formula & symmetry & method & volume [Å³/atom] & experiment \\
\hline
CaPd$_{2}$Au$_{4}$ & I4/mmm, no. 139 & r2SCAN & 18.5 & - \\
K4CePr3S8 & R-3m & r2SCAN+rVV10 & 27.9 & - \\
Ca7Ge6 & Pnma & r2SCAN & 25.6 & volume = 25.75 Å³/atom (diffraction) \\
Li$_{2}$CdCoF$_{6}$ & R3, no. 146 & r2SCAN+U & 11.1 & - \\
ScZrCo & Cm, no. 8 & r2SCAN & 19.2 & - \\
SrLaAgSi$_{3}$ & Fmmm, no. 69 & r2SCAN & 23.1 & - \\
CsCu$_{2}$Mn$_{3}$Te$_{6}$ & C2/m, no. 12 & r2SCAN+rVV10 & 26.8 & - \\
CsFe$_{2}$PdCl$_{8}$ & C2/m, no. 12 & r2SCAN+U+rVV10 & 28.2 & - \\
Ta$_{3}$CP & Cmcm, no. 63 & r2SCAN & 13.9 & - \\
BaAg$_{2}$Cl$_{8}$ & I422, no. 97 & r2SCAN+rVV10 & 28.0 & - \\
Ca2AgGe3 & Fddd & r2SCAN & 22.7 & - \\
CaIr2 & P63/mmc & r2SCAN & 17.7 & - \\
RbPrHP$_{3}$O$_{10}$ & P-1, no. 2 & r2SCAN & 14.0 & - \\
Rb$_{3}$TiCl$_{6}$ & P-1, no. 2 & r2SCAN+U+rVV10 & 30.8 & - \\
SrPd6SiAs3 & P-6m2 & r2SCAN & 16.8 & - \\
FrBe$_{4}$As$_{3}$ & P4/mmm, no. 123 & r2SCAN & 19.3 & - \\
MgGa$_{6}$Sn & P4/mmm, no. 123 & r2SCAN & 19.2 & - \\
LaV$_{4}$Fe$_{8}$ & I4/mmm, no. 139 & r2SCAN & 14.0 & - \\
Eu$_{2}$GeS$_{4}$ & P2$_{1}$/m, no. 11 & r2SCAN & 24.4 & volume = 24.56 Å³/atom (diffraction) \\
SrFeRhO6 & P312 & r2SCAN+U & 13.1 & - \\
C$_{9}$H$_{8}$BrN$_{3}$O & P-1, no. 2 & r2SCAN+rVV10 & 10.3 & volume = 10.91 Å³/atom (150 K, diffraction) \\
RbK2ZnF6 & P21/c, No. 14 & r2SCAN & 17.1 & - \\
CsRbGd2Te4 & P-6m2 & r2SCAN+rVV10 & 38.4 & - \\
Ba5Au2O2 & C2/m & r2SCAN+rVV10 & 30.9 & - \\
Li$_{4}$AgAl & Immm, no. 71 & r2SCAN & 16.0 & - \\
Y2W2O9 & P-1 & r2SCAN & 12.3 & - \\
Sr9Pb3N2 & P-3m1 & r2SCAN & 31.8 & - \\
C$_{11}$H$_{10}$Br$_{2}$N$_{4}$ & C2/c, no. 15 & r2SCAN+rVV10 & 11.1 & - \\
CdGa$_{2}$I$_{2}$Br$_{2}$ & C2/m, no. 12 & r2SCAN+rVV10 & 32.4 & - \\
HfV$_{2}$Pd$_{9}$ & P4/mmm, no. 123 & r2SCAN & 15.0 & - \\
Bi$_{2}$O$_{2}$(C$_{4}$O$_{4}$) & C2/m, no. 12 & r2SCAN+rVV10 & 13.5 & - \\
YZr$_{5}$P$_{6}$ & C2/m, no. 12 & r2SCAN & 19.1 & - \\